First-principles data

formula; space group; case; method; remark; total magnetic moment per atom [μ_B/atom]; measured
lanthanum ruthenium aluminum oxide La₂RuAlO₆; I4/m; -; MS2; -; 0.10; -
Co-Ni-Fe compound Co₂NiFe; I4/mmm; -; LDA (VWN); -; 1.56; -
TiPbCSn; P3m1; at 1 GPa; GGA-PBEsol; -; 0.16; -
tetragonal FeTe; P4/nmm; -; r²SCAN+rVV10; -; 1.23; -
L12 Fe₃Pt; Pm3̄m; -; revPBE; -; 2.17; saturation moment per atom 2.2 μB (Cu3Au (L1_2) type, ordered, extrapolated to 0 K, magnetization)
cobalt boride Co₄B₃; C2/c; +1% uniaxial strain along [001]; GGA-PBE; -; 0.18; -
GdRu4Ga8; I4/mmm; +1.5% biaxial strain in the (001) plane; GGA-PBEsol; -; 0.51; -
vanadium(II) oxide; I4/mmm; at 2 GPa; PBE+U; -; 0.00; -
Ni-Fe compound NiFe; R3̄m; -; GGA-PBEsol; -; 1.57; Fe0.5Ni0.5 (alloy, Fm-3m): saturation moment per atom 1.65 μB (magnetisation)
O3-NaVS₂; R3̄m; -; revPBE; not the ground state; 0.50; -
Sr2Co5B4; Fmmm; -; GGA-PBE; -; 0.00; -
Co-Ag compound CoAg; P6₃/mmc; spins ferromagnetic; GGA-PBE; -; 0.90; -